In the lab, bulk Cs2O (R-3m) shows a smallest direct gap of 2.2 eV (powder, 4.2 K, optical absorption). With DFT-PBE, we obtain for the (11-20) surface of Cs2O in R-3m (8.5 Å film) a calculated E_g^dir of 0.659 eV.

In experiments on bulk BAs (F-43m), the smallest direct gap is 4.12 eV (298 K, ellipsometry). With optB88-vdW, we obtain for a two-dimensional crystal of BAs in No. 194 (1 layer) a calculated E_g^dir of 0.943 eV.

Calculations on the (11-20) surface of Y2ScAlO6 in R-3 (8.2 Å film) with DFT (LDA) yield a calculated E_g^dir of 3.621 eV.

With DFT-HSE06, we obtain for the Ruddlesden–Popper Cs2CdCl4 (100) surface (8.1 Å film) a calculated E_g^dir of 4.775 eV.

In the lab, bulk GeP (C2/m) shows a band gap of 0.9 eV. With HSE06@PBE, we obtain for a two-dimensional crystal of GeP in No. 12 (2 layers) a calculated E_g^dir of 1.553 eV.

Calculations on SnPtS4 in No. 10 with HSE06@PBE yield a calculated E_g^dir of 1.697 eV.

Measurements on bulk LiCl (rock salt, Fm-3m) find a band gap of 9.4 eV (mostly low-temperature values). With vdW-DF-cx, we obtain for the (11-20) surface of LiCl in P63mc (5.9 Å film) a calculated E_g^dir of 5.978 eV.

With DFT (LDA), we obtain for the CsRbGeF6 (110) surface in No. 216 (6.4 Å film) a calculated E_g^dir of 5.877 eV.

Calculations on the (11-20) surface of Hg2ZnS2Se in P3m1 (10.4 Å film) with r²SCAN+D3(BJ)-ATM yield a calculated E_g^dir of 1.038 eV.

In experiments on bulk TiS3 (P21/m), the band gap is 1.07 eV (optical absorption). With PBE+D3(BJ), we obtain for a sheet of TiS3 in P21/m (2 layers) a calculated E_g^dir of 0.274 eV.

With DFT (LDA), we obtain for Au2O3 in Fdd2 a calculated E_g^dir of 1.038 eV.

Calculations on Ge2SiN4 in No. 11 with HSE06@PBE yield a calculated E_g^dir of 4.318 eV.